BeTe (P4_2/mnm) / DFT-PBEsol (remark: without LO-TO splitting) / top optical phonon 510 cm⁻¹ [expt.: BeTe (F-43m): highest zone-centre phonon 461 cm⁻¹ (film, Raman scattering)]
Rb2PbSb2 (Ibam) / PET-OMat-S (machine-learned potential) (remark: without LO-TO splitting) / top optical phonon 134 cm⁻¹
Al3Ga2Sb2As3 (Cm), (001) in-plane biaxial strain of -1% / DFT-HSE06 (remark: without LO-TO splitting) / top optical phonon 365 cm⁻¹
Sn2CdO2Cl2 (C2/m), in the unit cell of Sn2ZnO2Cl2 / r2SCAN+rVV10 (remark: without LO-TO splitting) / top optical phonon 521 cm⁻¹
Hf4SnPbAs6 (I-42m), +1.6% biaxial strain parallel to (100), zero out-of-plane strain / SevenNet-l3i5 (machine-learned potential) (remark: without LO-TO splitting) / top optical phonon 215 cm⁻¹
TiAgCu2 (Fm-3m) / DFT-PBEsol (remark: without LO-TO splitting) / top optical phonon 246 cm⁻¹
CaHfN2 (P4/nmm) / DFT-HSE06 (remark: without LO-TO splitting) / top optical phonon 772 cm⁻¹
Rb2NaNbO4 (I-42m) / DFT-r2SCAN (remark: without LO-TO splitting) / top optical phonon 807 cm⁻¹
SrCu (R-3m), -2% [0001] uniaxial strain / DFT-r2SCAN (remark: without LO-TO splitting) / top optical phonon 172 cm⁻¹
HfPdCuSn2 (I-4m2) / DFT-r2SCAN (remark: without LO-TO splitting) / top optical phonon 232 cm⁻¹
LuScGa4S8 (C2/m) / DFT-r2SCAN (remark: without LO-TO splitting) / top optical phonon 342 cm⁻¹
Hf3CO2 (Immm), (001) in-plane biaxial strain of -1% / DFT-r2SCAN (remark: without LO-TO splitting) / top optical phonon 721 cm⁻¹
InAl2CNO (R-3m) / MACE-MPA-0 (machine-learned potential) (remark: without LO-TO splitting) / top optical phonon 696 cm⁻¹
TiNb2RuN4 (Pmm2) / DFT-PBEsol (remark: without LO-TO splitting) / top optical phonon 726 cm⁻¹
Na2LaYSe4 (P2/m) / DFT-r2SCAN (remark: without LO-TO splitting) / top optical phonon 206 cm⁻¹
MgZnO2 (R3m), at 4 GPa / r2SCAN+D4 (remark: without LO-TO splitting) / top optical phonon 582 cm⁻¹